DFT results

BLYP+D3(BJ) predicts that Ca2 Si1 [No. 225] has a modulus of rigidity (Hill average) of 25.98 GPa, an E_VRH of 64.68 GPa, a C11 of 88.38 GPa, a C12 of 19.15 GPa and a C44 of 21.41 GPa.
r2SCAN gives rock-salt ScN [No. 225] a modulus of rigidity (Hill average) of 168.6 GPa, an E_VRH of 400.4 GPa, a C11 of 419.3 GPa, a C12 of 110.5 GPa and a C44 of 178.8 GPa.
CHGNet 0.3.0 (machine-learned potential) gives Ag3 Pd1 [No. 187] a modulus of rigidity (Hill average) of 18.68 GPa, an E_VRH of 52.73 GPa, a C11 of 126.9 GPa, a C12 of 94.08 GPa, a C13 of 78.46 GPa and a C33 of 133.1 GPa.
PET-OMat-S (machine-learned potential) gives L12 AuAg3 a modulus of rigidity (Hill average) of 23.43 GPa, an E_VRH of 65.04 GPa, a C11 of 113.6 GPa, a C12 of 88.06 GPa and a C44 of 35.17 GPa.
Stillinger-Weber (force field) predicts that HgZn3S2Se2 [Pmm2] has a modulus of rigidity (Hill average) of 29.94 GPa, an E_VRH of 79.26 GPa, a Poisson's ratio νH in the Hill approximation of 0.324, a polycrystalline P-wave velocity of 4.503 km s⁻¹, a polycrystalline transverse sound velocity of 2.299 km s⁻¹ and a Debye temperature from elastic constants of 270.9 K.
GFN1-xTB (tight binding) predicts that rock-salt PbTe [Fm-3m] has a modulus of rigidity (Hill average) of 49.60 GPa, an E_VRH of 127.0 GPa, a C11 of 319.0 GPa, a C12 of -15.06 GPa, a C44 of 14.91 GPa and a Poisson's ratio νH in the Hill approximation of 0.280. Experiment gives it a shear modulus of 22 GPa (cubic, polycrystal, 293 K), a Young's modulus of 58 GPa, a C11 of 105.3 GPa (single crystal, 300 K), a C12 of 7 GPa (single crystal, 300 K), a C44 of 13 GPa (302 K, ultrasonic pulse-echo) and a Poisson's ratio of 0.26.
SevenNet-l3i5 (machine-learned potential) gives Sc4GaN5 [I4/mmm] a modulus of rigidity (Hill average) of 126.1 GPa, an E_VRH of 312.2 GPa, a C11 of 368.9 GPa, a C12 of 92.75 GPa, a C13 of 129.7 GPa and a C33 of 344.8 GPa.
MACE-MPA-0 (machine-learned potential) predicts that beta-Sn3N4 has a modulus of rigidity (Hill average) of 36.58 GPa, an E_VRH of 100.2 GPa, a ΔE relative to I-43d of -23.89 meV/atom, a Poisson's ratio νH in the Hill approximation of 0.370, an empirically estimated Vickers hardness of 5.524 GPa and a polycrystalline P-wave velocity of 5.560 km s⁻¹. In the lab, Sn3N4 (γ, spinel, Fd-3m) shows a shear modulus of 64 GPa (nanoindentation) and a Vickers hardness of 11 GPa.
CHGNet 0.3.0 (machine-learned potential) gives Mn3 O6 Se1 [No. 148] a modulus of rigidity (Hill average) of 39.56 GPa, an E_VRH of 107.5 GPa, a C11 of 188.7 GPa, a C12 of 101.1 GPa, a C13 of 101.5 GPa and a C33 of 160.0 GPa.
MACE-MPA-0 (machine-learned potential) predicts that Cd7 S2 Se5 [No. 166] has a modulus of rigidity (Hill average) of 27.20 GPa, an E_VRH of 71.03 GPa, a C11 of 95.41 GPa, a C12 of 42.33 GPa, a C13 of 44.12 GPa and a C33 of 95.58 GPa.
PET-OMAD-S (machine-learned potential) predicts that Al1 N6 Sc2 Y3 [No. 156] has a modulus of rigidity (Hill average) of 120.2 GPa, an E_VRH of 296.3 GPa, a C11 of 344.2 GPa, a C12 of 119.5 GPa, a C13 of 88.30 GPa and a C33 of 378.8 GPa.
PBE gives 2H-GaSb a modulus of rigidity (Hill average) of 28.16 GPa, an E_VRH of 70.03 GPa, a C11 of 86.44 GPa, a C12 of 28.69 GPa, a C13 of 19.66 GPa and a C33 of 100.5 GPa. In the lab, GaSb (F-43m) shows a shear modulus of 34 GPa (polycrystal, 298 K) and a Young's modulus of 85 GPa (polycrystal, 298 K).
PET-OMat-S (machine-learned potential) gives In1 N5 Sc2 Y2 [No. 160] a modulus of rigidity (Hill average) of 105.8 GPa, an E_VRH of 262.1 GPa, a C11 of 325.5 GPa, a C12 of 97.60 GPa, a C13 of 81.09 GPa and a C33 of 330.6 GPa.
MACE-MPA-0 (machine-learned potential) gives Ag2 Ga1 In1 O4 [No. 12] a modulus of rigidity (Hill average) of 40.99 GPa, an E_VRH of 109.6 GPa, a Poisson's ratio νH in the Hill approximation of 0.337, a polycrystalline P-wave velocity of 4.922 km s⁻¹, a polycrystalline transverse sound velocity of 2.439 km s⁻¹ and a Debye temperature from elastic constants of 338.3 K.
PET-OMAD-S+D3(BJ) (machine-learned potential) gives Cd3 Se4 Zn1 [No. 4] a modulus of rigidity (Hill average) of 16.14 GPa, an E_VRH of 44.32 GPa, a Poisson's ratio νH in the Hill approximation of 0.373, a polycrystalline P-wave velocity of 3.708 km s⁻¹, a polycrystalline transverse sound velocity of 1.668 km s⁻¹ and a Debye temperature from elastic constants of 189.8 K.
PET-OMAD-S (machine-learned potential) predicts that Cd2SeTe [R3m] has a modulus of rigidity (Hill average) of 13.72 GPa, an E_VRH of 37.33 GPa and a ΔE relative to P-4m2 of 4.25 meV/atom.
BLYP+D3(BJ) predicts that cubic Mg2Si has a modulus of rigidity (Hill average) of 54.14 GPa, an E_VRH of 127.0 GPa, a C11 of 136.1 GPa, a C12 of 29.16 GPa and a C44 of 54.58 GPa. In experiments on it, the shear modulus is 47.6 GPa (Voigt average from measured stiffnesses), the Young's modulus is 120 GPa (antifluorite), the C11 is 121 GPa (300 K), the C12 is 22 GPa and the C44 is 46.4 GPa (single crystal, 298 K, adiabatic).
PBEsol gives SnSi7 [Amm2] a modulus of rigidity (Hill average) of 52.62 GPa, an E_VRH of 130.4 GPa, a Poisson's ratio νH in the Hill approximation of 0.239, an empirically estimated Vickers hardness of 7.946 GPa, a polycrystalline P-wave velocity of 7.119 km s⁻¹ and a polycrystalline transverse sound velocity of 4.170 km s⁻¹.
SevenNet-0 (machine-learned potential) predicts that NbW2 [I4/mmm] has a modulus of rigidity (Hill average) of 38.63 GPa, an E_VRH of 110.4 GPa, a C11 of 319.0 GPa, a C12 of 250.3 GPa, a C13 of 223.3 GPa and a C33 of 296.2 GPa.
MACE-MPA-0 (machine-learned potential) predicts that As1 B2 Sb1 [No. 115] has a modulus of rigidity (Hill average) of 56.08 GPa, an E_VRH of 147.0 GPa, a C11 of 204.2 GPa, a C12 of 69.43 GPa, a C13 of 105.4 GPa and a C33 of 195.8 GPa.
SevenNet-l3i5 (machine-learned potential) gives Au3 Cu4 Pd1 Sn4 [No. 38] a modulus of rigidity (Hill average) of 18.24 GPa, an E_VRH of 51.42 GPa, a Poisson's ratio νH in the Hill approximation of 0.409, a polycrystalline P-wave velocity of 3.332 km s⁻¹, a polycrystalline transverse sound velocity of 1.304 km s⁻¹ and a Debye temperature from elastic constants of 166.7 K.
PBEsol predicts that In2PAs [Pmn21] has a modulus of rigidity (Hill average) of 28.57 GPa, an E_VRH of 74.01 GPa, a Poisson's ratio νH in the Hill approximation of 0.295, an empirically estimated Vickers hardness of 4.314 GPa, a polycrystalline P-wave velocity of 4.344 km s⁻¹ and a polycrystalline transverse sound velocity of 2.342 km s⁻¹.
PET-OMat-S (machine-learned potential) gives Cu8 Hf1 Sc3 [No. 160] a modulus of rigidity (Hill average) of 41.59 GPa, an E_VRH of 110.6 GPa, a C11 of 166.5 GPa, a C12 of 81.89 GPa, a C13 of 76.80 GPa and a C33 of 168.8 GPa.
MACE-MPA-0+D3(BJ) (machine-learned potential) predicts that Ga3 In1 S2 Se2 [No. 156] has a modulus of rigidity (Hill average) of 22.68 GPa, an E_VRH of 56.26 GPa, a C11 of 85.45 GPa, a C12 of 26.33 GPa, a C13 of 10.51 GPa and a C33 of 65.91 GPa.
r²SCAN+rVV10 gives GaAlSb2 [P-4m2] a modulus of rigidity (Hill average) of 33.38 GPa, an E_VRH of 83.69 GPa, a C11 of 107.1 GPa, a C12 of 21.75 GPa and a C13 of 41.08 GPa.
PET-OMAD-S+D3(BJ) (machine-learned potential) predicts that Hg1 Pb1 Se1 Te1 [No. 186] has a modulus of rigidity (Hill average) of 7.69 GPa, an E_VRH of 20.93 GPa, a C11 of 41.18 GPa, a C12 of 20.40 GPa, a C13 of 13.38 GPa and a C33 of 49.29 GPa.
MACE-MPA-0 (machine-learned potential) predicts that B2 BeCo has a modulus of rigidity (Hill average) of 101.2 GPa, an E_VRH of 253.4 GPa, a C11 of 301.9 GPa, a C12 of 103.7 GPa, a C44 of 102.7 GPa and a Poisson's ratio νH in the Hill approximation of 0.251.
PET-OMAD-S (machine-learned potential) gives HfTiGe2Si2 [F222] a modulus of rigidity (Hill average) of 85.58 GPa and an E_VRH of 209.4 GPa.
GFN1-xTB (tight binding) predicts that Al1 Ga2 In3 N6 [No. 156] has a modulus of rigidity (Hill average) of 35.85 GPa, an E_VRH of 94.49 GPa, a C11 of 136.0 GPa, a C12 of 60.52 GPa, a C13 of 56.00 GPa and a C33 of 162.5 GPa.
PET-MAD-S 1.6 (machine-learned potential) predicts that As1 B2 In2 P3 [No. 25] has a modulus of rigidity (Hill average) of 51.49 GPa and an E_VRH of 131.1 GPa.
PET-OMat-S (machine-learned potential) predicts that HfZrN2 [P-6m2] has a modulus of rigidity (Hill average) of 140.7 GPa, an E_VRH of 352.4 GPa, a C11 of 450.5 GPa, a C12 of 143.7 GPa, a C13 of 117.0 GPa and a C33 of 478.9 GPa.
MACE-MPA-0 (machine-learned potential) gives zinc-blende CdTe a modulus of rigidity (Hill average) of 11.81 GPa, an E_VRH of 31.65 GPa, a C11 of 41.64 GPa, a C12 of 28.63 GPa, a C44 of 17.59 GPa and a Poisson's ratio νH in the Hill approximation of 0.340. Experimentally, CdTe (F-43m) has a shear modulus of 14.2 GPa, a Young's modulus of 38.4 GPa, a C11 of 53.5 GPa (cubic), a C12 of 36.5 GPa (cubic, single crystal, 300 K, ultrasonic or resonance frequency), a C44 of 20.2 GPa (300 K) and a Poisson's ratio of 0.4.